First-principles data

crystal & space group & case & experiment & theory & remark & result \\
\hline
(120) perovskite gadolinium orthogallate surface & - & - & - & r²SCAN & - & surface energy 1.48 J/m2 \\
($\bar{1}$11) Ba$_7$SnW$_8$N$_{24}$ surface & No. 1 & - & - & r²SCAN & may be polar & surface energy 0.61 J/m2 \\
Mg2V2O7 & C2/c & - & - & r²SCAN & - & electron self-trapping energy 0.59 eV; depth of the self-trapped electron's level 1.39 eV; depth of the level of an electron self-trapped on V 1.39 eV \\
HfMoSi & No. 62 & - & - & r2SCAN+rVV10 & - & shear modulus 116 GPa; Young's modulus 291 GPa \\
LiMn(CO$_3$)$_2$ & No. 2 & - & - & r2SCAN+U & - & energy of formation -1.82 eV/atom \\
δ-tantalum nitride & No. 225 & dilute F dopant & - & r²SCAN & - & change of volume by one atom of F on N's site 7.6 Å³ \\
V$_3$Cr$_3$Ge$_2$ & No. 155 & - & - & linear response in LDA & - & largest Stoner factor 0.75 \\
AgNiF$_3$ & No. 63 & - & - & HSE06 & - & calculated band gap 3.72 eV \\
Zr$_3$Nb$_2$Ge$_3$ & No. 193 & - & - & r2SCAN+rVV10, with faces that a learned potential relaxed and DFT didn't & - & formation energy of a 5 nm particle, from slabs that a learned potential relaxed and DFT didn't -0.500 eV per atom \\
(10$\bar{1}$) Co$_3$Pb$_5$Si surface & No. 12 & - & - & r²SCAN & - & work function 4.05 eV \\
LiNbO3-type ZnSnO3 & R3c & - & - & r²SCAN & - & volume 11.2 Å³/atom \\
PbBi2S4 & R-3m & - & - & r2SCAN+rVV10 & - & calculated least direct gap 1.06 eV \\
CuCd$_2$AlTe$_4$ & No. 121 & - & - & r2SCAN+rVV10 & - & calculated band gap 1.33 eV \\
Rb$_2$Pb$_2$Te$_3$ & No. 15 & - & - & r2SCAN+rVV10 & - & shear modulus 9 GPa; Young's modulus 23 GPa \\
Co7Ni5 & Pmm2 & - & - & r²SCAN & - & elongation of the equilibrium shape 1.004; flatness of the equilibrium shape 1; mean surface energy of the equilibrium shape 2.34 J/m²; formation energy of a 5 nm particle 0.214 eV per atom; sphericity of the equilibrium shape 0.93 \\
La3Ga4 & Immm & (001) surface & - & RPBE & on (001), O next to La, H to Ga and La & barrier to splitting adsorbed H2O in RPBE 0.22 eV; transition-state energy for splitting H2O in RPBE -0.27 eV; energy of H2O's fragments side by side in RPBE -1.60 eV \\
BaTi3Nb4O17 & Cmcm & - & - & r²SCAN & - & net moment 0.00 μB/atom \\
SrNb2O6 & P21/c & - & band gap 4.18 eV (powder, UV-vis diffuse reflectance absorption edge) & G0W0 with the Bethe-Salpeter equation (from r2SCAN) & - & calculated optical gap by G0W0 and the Bethe-Salpeter equation 4.14 eV; energy of the lowest direct exciton by G0W0 and the Bethe-Salpeter equation 4.14 eV; calculated binding energy of the exciton that the optical gap counts 0.73 eV \\
ordered AgGaSe$_{0.5}$S$_{1.5}$ & No. 5 & vanadium atom occupying a Ga lattice site & - & the study of a defect in HSE06 (with r2SCAN's lattice and size correction) & - & defect's donor level by HSE06, below the conduction-band bottom 1.86 eV; defect's acceptor level by HSE06, above the valence-band top 2.00 eV; defect's deepest level by HSE06, from the nearer band edge 0.20 eV \\
Cu$_3$SbSe$_4$ & No. 31 & - & Cu3SbSe4 (I-42m): density 6 g/cm³ (298 K, pycnometric) & r²SCAN & - & density 5.77 g/cm³; energy above competing phases 10 meV/atom; cohesive energy 3.26 eV/atom; states at Fermi level 0.25 per eV per atom \\
CeIrSi & No. 198 & - & - & r²SCAN & - & density 9.38 g/cm³; energy above competing phases -5 meV/atom; cohesive energy 6.30 eV/atom; states at Fermi level 0.56 per eV per atom \\
Ca4B6O13 & I-43m & - & - & HSE06 & - & calculated band gap 6.72 eV \\
(111) cubic Laves phase SrPd$_2$ surface & No. 227 & - & - & r²SCAN & - & surface energy 1.02 J/m2 \\
Sr2Pt3In4 & P-62m & (20-21) surface & - & r²SCAN & - & surface energy 0.88 J/m2 \\